Calculated properties

Mo2S3Se (Pm, no. 6), sheet, 1L by HSE06@PBE → calculated VBM–CBM gap 2.12 eV; vs lab value: Mo2S3Se (alloy, P63/mmc): optical gap 1.79 eV (1 layer, photoluminescence)
Ti3HfN4 (Pmmm, no. 47) by PW91 → density of electronic states g(E) within roughly 0.4 eV on either side of the Fermi level 0.386 states/eV per atom
MgF2 (Pa-3) by SevenNet-l3i5 (machine-learned potential) → ΔHf -3.51 eV/atom; vs lab value: MgF2 (P42/mnm): formation enthalpy -1124 kJ/mol (298 K, fluorine bomb calorimetry)
InAu3 (Pmmn, no. 59), (100)-oriented surface, slab thickness = 4.7 Å by PBEsol → WF 4.75 eV